* SiC (space group P3m1), biaxially strained by +1.5% in the (0001) plane: PET-OMat-S (machine-learned potential) average volume per atom 10.8 A^3/atom [experiment: unstrained SiC (R3m): volume 10.36 Å³/atom (diffraction)]
* RbH2PO4 (space group I-42d): DFT-PBE average volume per atom 13.7 A^3/atom [experiment: RbH2PO4 (Fdd2): volume 13.04 Å³/atom (diffraction)]
* Sn8AuPd (space group C222), at 8 gigapascals: PET-MAD-S 1.6 (machine-learned potential) average volume per atom 22.3 A^3/atom
* Al2GaB3N6 (space group P3m1), at 6 gigapascals: rev-vdW-DF2 average volume per atom 8.0 A^3/atom
* lambda-WFe2: DFT-PBEsol (remark: doubtful) average volume per atom 11.8 A^3/atom
* MoWGe2Si2 (space group Cm): SCAN average volume per atom 14.1 A^3/atom
* AuTlSe2 (space group I-4m2): DFT-PBEsol average volume per atom 24.4 A^3/atom
* β-tin Ge (space group I41/amd): PET-OMat-S (machine-learned potential) average volume per atom 19.3 A^3/atom [experiment: Ge (Fd-3m): volume 22.64 Å³/atom (298 K, diffraction)]
* Ge5Si7 (space group P3m1): GFN1-xTB (tight binding) average volume per atom 23.0 A^3/atom
* GaB3N3As (space group Cm): rev-vdW-DF2 average volume per atom 12.1 A^3/atom
* Ti2LaSbO6 (space group Cm), at 8 gigapascals: DFT-PBEsol average volume per atom 11.6 A^3/atom
* MnO2 (space group Pa-3), FM ordering: DFT-PBEsol average volume per atom 8.5 A^3/atom [experiment: MnO2 (P42/mnm): volume 9.26 Å³/atom (diffraction)]
* wurtzite ZnSe (space group P6_3mc): DFT-PBE average volume per atom 23.6 A^3/atom [experiment: volume 22.39 Å³/atom (diffraction)]
* CuAu-ordered AlGaAs2 (space group P-4m2): GFN1-xTB (tight binding) average volume per atom 22.8 A^3/atom
* PbSn2Si (space group R3m): SevenNet-l3i5 (machine-learned potential) average volume per atom 34.3 A^3/atom
* HfNb3Si4 (space group Pm), +1.2% uniaxial strain along [100]: DFT-PBE average volume per atom 16.0 A^3/atom